Calculated properties

At the HSEsol level, Cu2PdCl4 [P-1] shows a theoretical min. direct gap of 1.81 eV, a density of 4.34 g/cm³ and a formation energy with respect to competing phases of 44 meV/atom.
At the DFT-PBE level, V$_2$AlB$_6$ [P6/mmm] shows a volume of 8.0 Å3/atom.
According to DFT-HSE06, tetragonal potassium chromium trifluoride has a spin-alignment-induced bandgap narrowing in HSE06 of 0.41 eV and a HSE06 electronic gap with all magnetic moments aligned parallel of 3.07 eV.
At the DFT-r2SCAN level, Mn$_2$IrPt$_2$Al$_2$ [I4/mmm] shows a density of 12.27 g/cm³, a crystal binding energy relative to isolated atoms of 5.40 eV/atom and a DOS at the Fermi level of 0.283 per eV per atom.
At the DFT-r2SCAN level, ThMn5 [Amm2] shows a density of 7.73 g/cm³, a formation energy with respect to competing phases of 7 meV/atom, a crystal binding energy relative to isolated atoms of 3.70 eV/atom and a DOS at the Fermi level of 0.43 per eV per atom.
At the DFT-HSE06 level, BGO (BGO) shows an E$_{form}$ of -1.47 eV/atom.
According to r2SCAN+U+rVV10, TlFeCl$_3$F [Amm2] has a density of 4.40 g/cm³.
According to r2SCAN+rVV10, Li2MgSiSe4 [P-42c] has a theoretical E$_{gap}$ of 3.22 eV.
At the r2SCAN+rVV10 level, CuNb3Se6 [P6322] shows an E$_{form}$ of -0.91 eV/atom.
According to DFT-r2SCAN, CoFeVO5 [C2/c] has a volume of 11.9 Å3/atom.
At the r2SCAN+rVV10 level, Cd$_2$P$_3$I [C2/c] shows a density of 5.17 g/cm³, a formation energy with respect to competing phases of -15 meV/atom and a crystal binding energy relative to isolated atoms of 2.78 eV/atom.
According to r2SCAN+rVV10, hexagonal TlFeO3 [P63/mmc, #194] has a density of 8.26 g/cm³, a formation energy with respect to competing phases of 29 meV/atom and a crystal binding energy relative to isolated atoms of 4.43 eV/atom.
According to DFT-r2SCAN, Ba$_2$OsH$_6$ [Fm$\bar{3}$m] has a q$_{Bader}$(H) of -0.50 e.
According to DFT-r2SCAN, LuRh3B2 [P6/mmm] has a volume of 12.9 Å3/atom.
According to DD-r2SCANH with spin-orbit coupling, Na3MoO3F3 [R3] has a DD-r²SCANH direct–fundamental gap difference E$_g$,dir − E$_g$ of 0.14 eV.
At the DFT-r2SCAN level, HfIr$_2$Zn [Fm$\bar{3}$m] shows an E$_{form}$ of -0.80 eV/atom.
According to DFT-PBE, ordered GdMg$_{0.5}$Zn$_{0.5}$ [P4/mmm] has a magnetization M of 3.74 μB/atom.
At the DFT-PBEsol level, Hf5Sn3N [P63/mcm] shows an E$_{form}$ of -0.80 eV/atom.
At the PBE0 level, potassium beryllium fluoroborate [R32] shows an electronic band gap at the PBE0 level of 8.91 eV. Measurements on it find an optical gap of 8.43 eV (UV absorption edge).
According to r2SCAN+U, PmNiO$_3$ [Pnma] has a density of 7.56 g/cm³ and a formation energy with respect to competing phases of -36 meV/atom.
According to DFT-r2SCAN, Ti$_3$Rh$_3$Sb$_2$As [Imm2] has a density of 7.80 g/cm³, a formation energy with respect to competing phases of 16 meV/atom and a crystal binding energy relative to isolated atoms of 5.21 eV/atom.
According to DFT-r2SCAN, SrScAlO$_4$ [Pnma] has a theoretical min. direct gap of 4.82 eV.
According to r2SCAN+D4, La$_3$Bi$_5$O$_8$Te$_4$ [Cm] has an E$_{form}$ of -1.87 eV/atom.
According to DFT-PBE, CaCu$_3$Ge$_4$O$_{12}$ [Im$\bar{3}$] has a theoretical min. direct gap of 1.13 eV.
According to DFT-r2SCAN, NaRh$_2$As$_2$ [I4/mmm] has a density of 6.54 g/cm³, a crystal binding energy relative to isolated atoms of 4.16 eV/atom and a DOS at the Fermi level of 0.30 per eV per atom.
According to r2SCAN+rVV10, Rb$_2$SmScTe$_4$ [R$\bar{3}$m] has an E$_{form}$ of -1.54 eV/atom.
At the DFT-PBE level, NbCo$_2$Si$_2$ [I4/mmm] shows an E$_{form}$ of -0.56 eV/atom.
At the DFT-HSE06 level, LaMoBO$_6$ [P2$_1$] shows a theoretical min. direct gap of 5.56 eV.
According to DFT-r2SCAN, ScOs$_2$B$_2$ [Fddd] has a density of 10.81 g/cm³, a formation energy with respect to competing phases of 139 meV/atom, a crystal binding energy relative to isolated atoms of 6.98 eV/atom and a DOS at the Fermi level of 0.28 per eV per atom.
According to DFT-r2SCAN, NaNpO2(CO3) [Pmn21] has a density of 5.14 g/cm³ and a crystal binding energy relative to isolated atoms of 5.87 eV/atom.
According to DFT-PBE, perovskite CeFeO$_3$ has an E$_{form}$ of -2.41 eV/atom.
At the r2SCAN+U level, EuCr2O4 [P21/m] shows a volume of 12.4 Å3/atom.